Mg2Co5InB2 (space group P4/mbm) by r2SCAN → cell volume per atom 11.5 Å^3/atom
intermetallic ScMgHf (space group P4/nmm) by r2SCAN → cell volume per atom 23.0 Å^3/atom
La$_2$PrNdO$_4$Se$_3$ (space group Amm2) by r2SCAN → cell volume per atom 20.8 Å^3/atom
intermetallic Ti$_2$Pd$_5$Pt$_5$ (space group C2/m) by r2SCAN → cell volume per atom 15.0 Å^3/atom
K4NpPu3O12 (space group C2/m) by r2SCAN → cell volume per atom 15.6 Å^3/atom
La2Au2SnGe (space group P3m1) by r2SCAN → cell volume per atom 25.3 Å^3/atom
Fe(CO$_3$)(SO$_4$) (space group P$\bar{1}$) by r²SCAN+U+rVV10 → cell volume per atom 12.3 Å^3/atom
intermetallic Sc$_3$Co$_2$Ag (space group P4/mmm) by r2SCAN → cell volume per atom 17.1 Å^3/atom
Cu(O$_2$)(SeO$_3$) (space group P2$_1$2$_1$2$_1$) by r2SCAN → cell volume per atom 14.5 Å^3/atom
sodium lead lanthanum bromide NaPb$_2$LaBr$_8$ (space group P2/m) by r²SCAN+rVV10 → cell volume per atom 35.1 Å^3/atom
BNH2Br2 (space group Cmc21) by r²SCAN+rVV10 → cell volume per atom 16.5 Å^3/atom
calcium silver aluminum fluoride CaAgAlF$_6$ (space group P$\bar{3}$1c) by r2SCAN → cell volume per atom 13.3 Å^3/atom
Ba$_2$MnTe$_2$F$_2$ (space group P$\bar{4}$m2) by r²SCAN+rVV10 → cell volume per atom 27.0 Å^3/atom
silver palladium platinum oxide AgPdPtO$_4$ (space group Imma) by r2SCAN → cell volume per atom 12.9 Å^3/atom
LuSc2N3 (space group P-3m1) by r2SCAN → cell volume per atom 12.0 Å^3/atom
C$_{20}$H$_{24}$N$_4$O$_8$ (space group P$\bar{1}$) by r²SCAN+rVV10 → cell volume per atom 8.9 Å^3/atom
intermetallic MgIrIn$_2$ (space group Cmcm) by r2SCAN → cell volume per atom 20.3 Å^3/atom
C$_{16}$H$_{14}$N$_2$O$_{10}$ (space group P$\bar{1}$) by r²SCAN+rVV10 → cell volume per atom 9.4 Å^3/atom [measured: volume = 10.26 Å³/atom (298 K, diffraction)]
potassium nickel palladium fluoride K$_2$Ni$_3$PdF$_{12}$ (space group R$\bar{3}$m) by r²SCAN+U → cell volume per atom 15.0 Å^3/atom
SmPt4In (space group F-43m) by r2SCAN → cell volume per atom 18.5 Å^3/atom
intermetallic Sr$_2$Pd$_3$Ga$_4$Sn (space group P$\bar{4}$m2) by r2SCAN → cell volume per atom 20.9 Å^3/atom
barium gallium oxide Ba$_2$Ga$_6$O$_{11}$ (space group Pnnm) by r2SCAN → cell volume per atom 13.6 Å^3/atom
intermetallic Ti$_6$NiIn$_2$ (space group P$\bar{6}$2m) by r2SCAN → cell volume per atom 17.7 Å^3/atom
intermetallic La$_2$Mg$_3$Ru$_2$ (space group C2/m) by r2SCAN → cell volume per atom 23.6 Å^3/atom